Simulation summary

formula, space group, case, measured, theory, calculated energy gap [eV]
Mo3Ga2O12, R-3, -, -, hybrid DFT (HSE06), 5.1
Mg6Ge9N16, P1, -, -, r2SCANh, 3.0
Ag11ScRuO16P3, P1, -, -, hybrid DFT (HSE06), 1.9
zinc-blende AlP, F-43m, -, band gap = 2.42 eV (298 K), hybrid DFT (HSE06), 2.3
Re2MoAs7, Fmm2, -, -, r2SCAN+rVV10, 1.0
Ga2Ge2O7, P21/c, -, -, DD-r2SCANH with spin-orbit coupling, 6.2
BN, R3m, start: r²SCAN, "BN (hexagonal, P63/mmc): band gap = 6.4 eV (approximate)", GW (G0W0 from r2SCAN), 8.0
In12Ga11Sn2P23, Pmm2, -, -, r2SCANh, 0.6
Al7As3S6, F222, -, -, G0W0 with spin-orbit coupling, 3.2
Rh2Sb, Fm-3m, -, -, DFT (r2SCAN), 0.0
CuAg24Ca7F48, Cmm2, -, -, hybrid DFT (HSE06), 0.3
Na2HfGeO5, P212121, -, -, hybrid DFT (HSE06), 5.0
SbAs3S4F6, Pbcm, -, -, hybrid DFT (HSE06), 3.2
Li2TlCa4InO8, Cmmm, -, -, r2SCAN+rVV10, 1.9
HfSr6O8, Fm-3m, -, -, hybrid DFT (HSE06), 5.1
Ag2MoO4, Fddd, -, "Ag2MoO4 (Fd-3m): optical gap = 3.38 eV (the highest of five samples, the lowest being 3.30 eV, at an unstated temperature, by diffuse reflectance, on a powder)", hybrid DFT (HSE06), 3.0
CsBaSiTe3, C2/m, -, -, DFT (r2SCAN), 2.2
MgLi2GeTe4, Pmn21, -, -, hybrid DFT (HSE06), 1.7
Ga3RbO5, Pna21, -, -, hybrid DFT (HSE06), 4.0
Hf2GeTe2, P-3c1, -, -, hybrid DFT (HSE06), 0.0
In3Pt5, R3m, -, -, DFT (r2SCAN), 0.0
Sr12IrTa7O32, P1, -, -, hybrid DFT (HSE06), 2.1
BiAg2F5, Pnma, -, -, hybrid DFT (HSE06), 2.6
WTa7Gd8O32, C2, -, -, hybrid DFT (HSE06), 2.1
Ba7ZrB6O18, R-3, -, -, hybrid DFT (HSE06), 5.8
TaAlB4, Immm, -, -, DFT (r2SCAN), 0.0
ordered Hg0.8Zn0.2Te, R3m, -, -, hybrid DFT (HSE06), 0.2
SiTeO5, C2/c, -, -, DFT (r2SCAN), 3.1
Mo6Ni3GeN2, C2, -, -, DFT (r2SCAN), 0.0
Be5Sb2Te4, I-4m2, -, -, r2SCAN+rVV10, 0.5
ThTeF2, P4/nmm, -, -, r2SCAN+rVV10, 0.9
Zr2PdZn11Ba12S28, Fmm2, -, -, DD-r2SCANH with spin-orbit coupling, 2.0